First-principles data

Crystal	Space group	Case	observed	Method	Remark	Calculated energy band gap [eV]
Mo3Nb2Ti	Amm2	-	-	HSE06	-	0.0
YHSe2	P21/m	-	-	HSE06+D3	-	2.6
Mo2Si	P-62m	-	-	OFR2	-	0.0
W2TiSi2C5	R3m	+1% uniaxial strain along [0001]	-	HSE06	-	0.0
Ti2ZrSiO8	Cmmm	-	-	revTPSS	-	2.0
ordered In0.8Ga0.2Sb0.6As0.4	R3m	-	-	HSE06	-	0.0
K3In2I5	C2/m	on the lattice of Tl3In2I5	-	HSE06	-	3.1
ordered Al1.5Ga0.5CO	Fmm2	uniaxial strain ∥ [010]: +0.8%	-	HSE06	-	2.0
Ag4Al	Immm	-	-	GAM	-	0.0
tellurium(VI) oxide (TeO3)	R-3c	-3% equibiaxial strain in (0001), other strain components zero	unstrained TeO3 (VF3-type rhombohedral (phase I, beta-TeO3), R-3c): band gap 3.25 eV (powder)	PBEsol	-	1.5
Bi2Te3	R-3c	-	Bi2Te3 (phase not stated): band gap 0.13 eV (single crystal, 298 K, indirect, from absorption edge shape, optical transmission)	HSE06	-	0.8
Cu2InAlSSe3	P1	-	-	r2SCAN	-	0.8
ordered GaP0.4As0.2Sb0.4	R3m	-	-	r2SCAN+SOC	-	0.0
Al5P3BiSb	R3m	[1-100]–[0001] shear strain: +3.6%	-	HISS	doubtful	0.4
PtCo4Ti	F-43m	-	-	LDA	-	0.0
SnBiAgS4	Imma	-	-	r2SCAN	-	0.4
CdIn2SiAs2P2	Fmm2	-	-	HSE06	-	1.5
HfMg2O4	C2/m	-	-	TM	-	3.8
CuSr2Si	R3m	-	-	PBEsol	-	0.0
VLi3Se4	P-43m	-	-	DD-RSH-CAM	-	3.9
Ga2MgSeSTe2	P1	-	-	RS-DDH	-	2.5
cobalt tribromide (CoBr3)	C2/m	in the unit cell of RhBr3	-	evGW0@r2SCAN	-	2.7
NaRuF6	P312	-	-	DD-RSH-CAM	-	8.6
ZnHfN2	R-3m	-	-	HSE06	-	1.9